| Crystal | Symmetry | Case | Functional | Remark | Result | experiment |
|---|---|---|---|---|---|---|
| CdZn4Se4S | Imm2 | - | r2SCAN+rVV10 | no self-trapped carrier was found | E_ST (hole) 0.00 eV | - |
| L-LiTa₃O₈ | - | - | G0W0 with spin-orbit coupling | - | calculated energy band gap 5.60 eV | - |
| Cu2In2Te3S | C2 | - | r2SCAN+rVV10 | - | lowest energy change on exchanging the positions of two dissimilar atoms 0.73 eV | - |
| Ca3GeO | Pnma | Ga on Ca's site | a hydrogen-like model (on r2SCAN's band mass) | a hydrogen-like estimate | defect acceptor charge transition level (CTL) relative to E_V from the HSE06 hybrid functional 0.00 eV; deepest defect level from the nearest band edge (HSE06) 0.00 eV | - |
| Ti5TaN6 | C2/m | (10-1) surface | r2SCAN meta-GGA | - | work function Φ 2.77 eV | - |
| half-Heusler TiPtGe | F4̄3m, no. 216 | - | HSE06 hybrid DFT | - | calculated energy band gap 1.63 eV | - |
| Zr₅Ge₄ | P4₁2₁2, no. 92 | - | r2SCAN meta-GGA | - | calculated energy band gap 0.00 eV | - |
| K₂CuTaSe₄ | Fddd, no. 70 | - | r2SCAN meta-GGA | - | static dielectric constant for point-charge screening 8.2 | - |
| BaSm₂FeTe₅ | I4/mcm, no. 140 | - | r2SCAN meta-GGA | - | E_form -1.36 eV per atom | - |
| Pd₅Si | C2/m, no. 12 | (011) facet | r2SCAN meta-GGA | - | surface energy per unit area 1.53 J m-2 | - |
| L21 Co₂CrAl | - | - | r2SCAN meta-GGA | - | bulk elastic modulus 216 GPa | - |
| TlMnZrF₇ | Cmcm, no. 63 | - | r2SCAN+U | - | crystallographic density D_x 5.29 g/cc; formation energy ΔE_cp relative to the most competing phases -7 meV atom⁻¹ | - |
| alpha-Al₄SiC₄ | - | - | r2SCANh | - | calculated energy band gap 2.03 eV | band gap 2.4 eV (hexagonal, single crystal, UV-Vis-NIR transmittance) |
| Ba₆In₇O₁₆ | I4̄3d, no. 220 | (211) facet | r2SCAN meta-GGA | - | surface energy per unit area 0.66 J m-2 | - |
| K₂Pt(CN)₆ | P3̄1m, no. 162 | (213̄0) facet | r2SCAN+rVV10 | perhaps lowered by a distortion | surface energy per unit area 0.26 J m-2 | - |
| Cu8Cd3Sn4MoTe8Se8 | Imm2 | - | r2SCANh | - | net magnetization 0.05 μB/atom | - |
| Ti₂WIn | Fm3̄m, no. 225 | - | r2SCAN meta-GGA | - | net magnetization 0.00 μB/atom | - |
| YAg16Ga8Al7Se32 | I-4 | - | HSEsol | - | calculated energy band gap 1.81 eV | - |
| KRe₂O₄F₇ | P2/c, no. 13 | - | r2SCAN+rVV10 | - | volume 13.7 A^3/atom | - |
| MnP-type NiSi | - | (001) facet, spin polarisation off | r2SCAN meta-GGA | - | work function Φ 4.51 eV | NiSi (Pnma): work function 4.7 eV |
| beta1-NiZn | P4/mmm, no. 123 | (101) facet | the study of adsorption in the RPA (on RPBE's orbitals and structures) | - | RPA energy of CO bound to a single surface atom minus that at its lowest-energy other site -0.05 eV | - |
| BaTe2O6 | Cmcm | - | r2SCAN+rVV10 | - | crystallographic density D_x 6.24 g/cc; formation energy ΔE_cp relative to the most competing phases -27 meV atom⁻¹; atomization energy per atom 4.45 eV per atom | - |
| Ba₂NiWO₆ | Fm3̄m, no. 225 | element: O, face: (1 0 0) | r2SCAN+U | - | formation energy of a surface O vacancy 4.99 eV | - |
| NdCu4Ag | F-43m | - | r2SCAN+rVV10 | - | E_form -0.18 eV per atom | - |
| InGa3Al8P12 | P1 | - | B3LYP | - | net magnetization 0.00 μB/atom | - |
| Na₃Sn₄S₈ | C2/m, no. 12 | - | r2SCAN+rVV10 | - | shear modulus μ 22 GPa; Young's modulus (Y) 55 GPa | - |
| monoclinic HfO₂ | - | Co interstitial | r2SCAN, against HSE06's band edges | - | donor energy level below the bottom of the conduction band 1.50 eV; acceptor energy level E_A measured from the top of the valence band 4.57 eV; depth of the defect's deepest level from the nearer band edge 2.72 eV | - |
| TiV₆W₅ | Immm, no. 71 | - | r2SCAN meta-GGA | the magnetic order is undecided | highest magnetic moment on any atom 0.27 μB; saturation magnetisation μ_0M_s 0.06 T; absolute value of the spin polarization at E_F 7 %; ferromagnetic stabilization energy relative to the lowest competing magnetic order 0.0 meV per magnetic atom | - |
| ordered Mg₀.₈Cd₀.₂Te | P3m1, no. 156 | Ag interstitial | r2SCAN+rVV10 | - | change in cell volume induced by one extra silver atom 9.5 Å^3; change in total magnetic moment of the cell on adding one Ag atom 0.00 μB | - |
| TiVC₂ | R3̄m, no. 166 | - | r2SCAN meta-GGA | - | E_form -0.77 eV per atom | - |
| Zr₈C₇ | Fm3̄m, no. 225 | - | r2SCAN meta-GGA | - | shear modulus μ 153 GPa; Young's modulus (Y) 369 GPa | - |
| Pb₁₁GaSn₄Te₁₆ | Cm, no. 8 | - | HSEsol | - | E_form -0.37 eV per atom | - |